Computed values

r2SCAN predicts that TiNbC (space group P3m1) has a logarithmic derivative of the magnetic moment with respect to volume of 1.36 and a bulk modulus of elasticity of 185 GPa.

r2SCAN predicts that AgMgNi4 (space group No. 216) has a logarithmic derivative of the magnetic moment with respect to volume of 1.83 and a bulk modulus of elasticity of 150 GPa.

r2SCAN predicts that AlLa2Sn (space group No. 11) has a logarithmic derivative of the magnetic moment with respect to volume of 0.12 and a bulk modulus of elasticity of 55.3 GPa.

r2SCAN gives Co4NiPt4 (space group No. 139) a logarithmic derivative of the magnetic moment with respect to volume of 0.53 and a bulk modulus of elasticity of 232 GPa.

r2SCAN+U gives FeLa4Ni3O12 (space group No. 2) a logarithmic derivative of the magnetic moment with respect to volume of 0.56 and a bulk modulus of elasticity of 174 GPa.

Measurements on Ce2In8Rh (P4/mmm) find a bulk modulus of 71.4 GPa (tetragonal Ho2CoGa8 type, powder, 295 K, high-pressure x-ray diffraction). r2SCAN gives Ce2In8Rh (space group No. 123) a logarithmic derivative of the magnetic moment with respect to volume of 0.55 and a bulk modulus of elasticity of 66.3 GPa.

r2SCAN predicts that GeMnSc2Si (space group No. 12) has a logarithmic derivative of the magnetic moment with respect to volume of 1.04 and a bulk modulus of elasticity of 97.3 GPa.

r2SCAN gives FeNiPd4 (space group No. 65) a logarithmic derivative of the magnetic moment with respect to volume of 0.11 and a bulk modulus of elasticity of 185 GPa.

r2SCAN predicts that ordered Hf1.5Ti1.5Al (space group No. 47) has a logarithmic derivative of the magnetic moment with respect to volume of 8.87 and a bulk modulus of elasticity of 104 GPa.

r2SCAN predicts that C6Cs2FeN6Ni (space group No. 225) has a logarithmic derivative of the magnetic moment with respect to volume of -0.24 and a bulk modulus of elasticity of 64.9 GPa.

r2SCAN gives InLaY (space group No. 194) a logarithmic derivative of the magnetic moment with respect to volume of 0.43 and a bulk modulus of elasticity of 46.1 GPa.

r2SCAN predicts that AlCoTi (space group No. 189) has a logarithmic derivative of the magnetic moment with respect to volume of 4.34 and a bulk modulus of elasticity of 147 GPa.

r2SCAN gives Ba2Sr5Zn (space group No. 55) a logarithmic derivative of the magnetic moment with respect to volume of 0.31 and a bulk modulus of elasticity of 12.3 GPa.

r2SCAN predicts that CrMg2S8Ti3 (space group No. 166) has a logarithmic derivative of the magnetic moment with respect to volume of 0.32 and a bulk modulus of elasticity of 82.5 GPa.

r2SCAN predicts that GeTi3 (space group No. 82) has a logarithmic derivative of the magnetic moment with respect to volume of 8.24 and a bulk modulus of elasticity of 127 GPa.

r2SCAN predicts that Al2RhY6 (space group No. 189) has a logarithmic derivative of the magnetic moment with respect to volume of 0.22 and a bulk modulus of elasticity of 57.5 GPa.